Computed values

GaIn6N8Sc (space group Pm, No. 6), neutral missing In atom (site 5 of 6), periodic cell with 32 atoms by DFT-PBEsol -> net spin moment of the cell 3 μB, largest spin moment on one atom 0.574 μB
Al2C5Si2Zr2 (space group R-3m, No. 166) by DFT-HSE06 -> density of states within about 0.4 eV of the Fermi level 0.104 states/eV per atom
S2Se2VW (space group P1, No. 1) by HSE06+D3(BJ) -> density of states within about 0.4 eV of the Fermi level 0.365 states/eV per atom
GdPt2Si2 (space group P4/nmm, No. 129), (100) face, film 8.3 angstroms in thickness by DFT-PBEsol -> work function 4.31 eV
WMo (space group P4/nmm), neutral W vacancy (site 1 of 2), 32-atom cell by r2SCAN+SOC -> density of states within about 0.4 eV of the Fermi level 0.494 states/eV per atom
InO4Sc2Tl (space group Cm, No. 8) by DFT-r2SCAN -> energy of mixing from TlScO2 and InScO2 in the Ima2 structure -6.669 meV/atom
InPd7Sb2 (space group I4/mmm, No. 139), (100) face, film 8.0 angstroms in thickness by optB88-vdW (remark: doubtful: it includes the strain energy of another functional's geometry) -> surface energy 1.19 J/m2
delafossite AgAlO2 (space group R-3m) by ωB97X -> theoretical widest gap near the Fermi level 7.928 eV, theoretical gap between filled and empty levels 7.928 eV [measured: optical gap = 3.6 eV (powder, diffuse reflectance)]
GeRhSi2Sr (space group I4mm, No. 107), neutral missing Ge atom, periodic cell with 25 atoms by DFT-r2SCAN -> mean outward shift of the defect site's first shell of neighbours 0.257 Å, largest shift of a host atom 0.315 Å
AlAs4B3 (space group R3m, No. 160) by DFT-r2SCAN -> theoretical widest gap near the Fermi level 0.370 eV, theoretical gap between filled and empty levels 0.370 eV
CdPb2S3 (space group Cmcm, No. 63), (001) face, film 5.8 angstroms in thickness by DFT-r2SCAN -> ionization potential 4.79 eV
Ba5Ag2Sn (space group Fmmm), neutral Ag interstitial, 32-atom cell by WC -> density of states within about 0.4 eV of the Fermi level 0.838 states/eV per atom